| crystal | symmetry | case | functional | result | experimental value |
|---|---|---|---|---|---|
| cesium strontium scandium iodide CsSrScI6 | P312, trigonal | - | hybrid DFT (HSE06) | calculated smallest direct gap 3.831 eV | - |
| Y3CuSnSe7 | P63 | - | DFT (LDA) | calculated smallest direct gap 1.023 eV | - |
| cadmium beryllium sulfide CdBe6S7 | R3m, rhombohedral | - | DD-RSH-CAM | calculated smallest direct gap 3.350 eV | - |
| copper zinc bromide Cu2ZnBr4 | P-42m, tetragonal | P = 3 GPa | GFN1-xTB (tight binding) | calculated smallest direct gap 2.817 eV | - |
| dehydroxylated pyrophyllite (Al2Si4O11) | P-1, triclinic | +1.5% uniaxial strain parallel to [010] | mBJ | calculated smallest direct gap 6.812 eV | - |
| potassium gold bromide K5AuBr4 | C2/m, monoclinic | - | DD-PBE0 | calculated smallest direct gap 5.379 eV | - |
| 8H-SiC | - | -1.5% uniaxial strain parallel to [0001] | v2-sregTM | calculated smallest direct gap 2.924 eV | unstrained SiC (3C, F-43m): smallest direct gap = 6.0 eV (298 K) |
| magnesium mercury telluride MgHgTe2 | Pmn21, orthorhombic | cell parameters taken from MgCdTe2 | DFT (LDA) | calculated smallest direct gap 0.773 eV | - |
| Ca2NI | P63/mmc, hexagonal | (10-10) in-plane biaxial strain of +2% | hybrid DFT (HSE06) | calculated smallest direct gap 3.286 eV | - |
| NbIrSn | F-43m | - | hybrid DFT (HSE06) | calculated smallest direct gap 1.846 eV | - |
| barium strontium hafnium oxide BaSr3Hf4O12 | P4/mmm, tetragonal | cell parameters taken from BaSr3Ti4O12 | WC | calculated smallest direct gap 3.763 eV | - |
| aluminum sulfide Al2S3 | P3m1, trigonal | cell parameters taken from Al2Se3 | DFT (LDA) | calculated smallest direct gap 2.213 eV | unstrained Al2S3 (α, P61): band gap = 4.1 eV (300 K) |
| calcium scandium oxide CaSc2O4 | Cmcm, orthorhombic | - | evGW0@PBEsol | calculated smallest direct gap 5.510 eV | - |
| magnesium cadmium antimonide MgCd2Sb2 | P-3m1, trigonal | - | TASK | calculated smallest direct gap 1.386 eV | - |
| CdCN2 | R-3m | - | MN12-SX | calculated smallest direct gap 3.298 eV | - |
| yttrium scandium indium nitride YScInN3 | Imm2, orthorhombic | (001) in-plane biaxial strain of -0.5% | WC | calculated smallest direct gap 1.440 eV | - |
| strontium gold bismuth oxide Sr2AuBiO6 | C2/m, monoclinic | - | DFT (r2SCAN) | calculated smallest direct gap 1.933 eV | - |
| indium gallium aluminum nitride InGaAl2N4 | R-3m, rhombohedral | - | vdW-DF3-opt1 | calculated smallest direct gap 2.399 eV | - |
| strontium silver lead chloride SrAg2PbCl6 | R-3, rhombohedral | - | evGW0@r2SCAN | calculated smallest direct gap 5.624 eV | - |
| wurtzite InP | P63mc, hexagonal | - | r2SCAN0 | calculated smallest direct gap 2.331 eV | InP (P63mc): band gap = 1.42 eV (nanostructure, 300 K, photoluminescence) |
| In3GaP3As | Pmm2, orthorhombic | - | hybrid DFT (HSE06) | calculated smallest direct gap 1.170 eV | - |
| Li-Sc-Au-Al compound LiScAuAl | F-43m, cubic | - | HSE12s | calculated smallest direct gap 1.387 eV; hole mass (harmonic mean over directions) 0.327 m_e; shear modulus (Hill average) 66.07 GPa; Young's modulus (Hill average) 161.8 GPa; elastic constant C11 150.6 GPa; elastic constant C12 71.29 GPa | - |
| Lu2Si2O7 | C2/m, monoclinic | P = 8 GPa | PBE0-1/3 | calculated smallest direct gap 8.269 eV | Lu2Si2O7 (C2/m) at ambient pressure: optical gap = 7.15 eV (10 K, exciton peak in synchrotron VUV luminescence excitation) |
| SrCaNCl | R3m | - | evGW@r2SCAN | calculated smallest direct gap 3.967 eV | - |